Computed values

With PBE, we obtain for zinc-blende AlAs (space group F-43m) (at 6 GPa) an average volume per atom of 21.8 Å^3/atom. In experiments on AlAs (F-43m) at ambient pressure, the volume is 22.67 Å³/atom (diffraction).

With HSE06, we obtain for rhombohedral SrAl2TiO6 (space group R32, rhombohedral) a computed Eg (direct) of 3.237 eV.

With HSE06, we obtain for rhombohedral Na2SiMoO6 (space group R-3, rhombohedral) a computed band gap of 2.77 eV.

With LDA, we obtain for rhombohedral TiCrC2 (space group R-3m, rhombohedral) (+1.6% (11-20) biaxial strain) a computed band gap of 0.00 eV.

Calculations on cubic titanium orthosilicate (TiSiO4) (space group F-43m, cubic) (6 GPa) with PBEsol yield an average volume per atom of 19.7 Å^3/atom.

With LDA, we obtain for orthorhombic SnGeO4 (space group Cmmm, orthorhombic) a computed Eg (direct) of 1.233 eV.

With PBE+D3(BJ), we obtain for trigonal Bi2SbSe3 (space group P3m1, trigonal) (+1% (0001) biaxial strain) a cell parameter a of 4.223 Å, a lattice parameter c of 22.20 Å, a crystal density of 7.523 g/cm³, a mean nearest-neighbour distance of 2.918 Å, a shortest Bi–neighbor distance in the first coordination shell of 2.880 Å and a maximum first-shell bond length around bismuth of 3.080 Å.

Calculations on monoclinic PdNi3Ge4 (space group Pm, monoclinic) (5 GPa) with PBEsol yield a cell parameter a of 5.380 Å, a b-axis length of 3.429 Å, a lattice parameter c of 5.801 Å, a crystal density of 8.892 g/cm³, a mean nearest-neighbour distance of 2.345 Å and a shortest Ni–neighbor distance in the first coordination shell of 2.280 Å.

With PW91, we obtain for trigonal GeBi2Sb2Te7 (space group P-3m1, trigonal) a computed band gap of 0.25 eV.

Calculations on trigonal PbTi2SiO8 (space group P3m1, trigonal) (2 GPa) with PBEsol yield a ΔV/V of -2.046 %.

With PBE, we obtain for monoclinic ZrO2 (space group P21/c) (+2% biaxial strain in the (001) plane, other dimensions held) a computed band gap of 3.50 eV. Experiment gives unstrained ZrO2 (P21/c) a band gap of 5.5 eV.

Calculations on an isolated sheet of TiSSe with PBE yield a mean nearest-neighbour distance of 2.469 Å, a z_max − z_min of the atomic positions of 2.964 Å, a cell parameter a of 3.476 Å and a Ti-site bond length averaged over the 6 nearest neighbours of 2.498 Å.

Calculations on orthorhombic Zr2Ti2NbN5 (space group Immm, orthorhombic) (16 GPa) with PBE yield a computed band gap of 0.00 eV.

Calculations on tetragonal Pb2ZrSnO6 (space group P4mm, tetragonal) with HSE06@PBE yield a computed Eg (direct) of 3.762 eV.

With r2SCAN, we obtain for rhombohedral Mo3Sb2 (space group R-3m, rhombohedral) (3 GPa) a cell parameter a of 5.749 Å, a lattice parameter c of 20.09 Å, a crystal density of 9.206 g/cm³, a mean nearest-neighbour distance of 2.743 Å, a shortest Mo–neighbor distance in the first coordination shell of 2.684 Å and a maximum first-shell bond length around molybdenum of 3.028 Å.

Calculations on ε-iron monosilicide (space group P2_13, cubic) (+1.6% (001) biaxial strain) with SevenNet-l3i5 (machine-learned potential) yield an energy relative to the unstrained structure of 3.556 meV atom⁻¹ and a direction-averaged in-plane stress σip (positive for tension) of 3.211 GPa.

Calculations on MgSnGe2O4 (space group I4mm) with HSE06 yield a computed Eg (direct) of 2.155 eV.

With PBEsol, we obtain for monoclinic Sn2Ge2S3Se3 (space group C2/m, monoclinic) a computed band gap of 0.00 eV.

Calculations on trigonal BaSr2Ti3O9 (space group P-3m1, trigonal) with PBEsol yield an average volume per atom of 12.1 Å^3/atom.

With optB88-vdW, we obtain for hexagonal tantalum nitride (TaN) (space group P6_3/mmc, hexagonal) (-4.5% biaxial (0001) strain at constant perpendicular cell length) a lowest zone-center optical phonon frequency (negative if imaginary) of 161.3 cm^-1.

With r2SCAN, we obtain for NiSi3P4 (space group I-42m) an average volume per atom of 17.3 Å^3/atom. Experimentally, it has a volume of 17.22 Å³/atom (diffraction).

With PBE, we obtain for GeMoCS (space group P-6m2) a DOS near EF (about ±0.2 eV) of 0.539 states/eV per atom.

With rev-vdW-DF2, we obtain for trigonal Ge2Sb2O5 (space group P-3m1, trigonal) a DOS near EF (about ±0.2 eV) of 0.092 states/eV per atom.

Calculations on hexagonal Sb2Si3O9 (space group P6_3/m, hexagonal) with HSE06@PBE yield a computed band gap of 5.38 eV.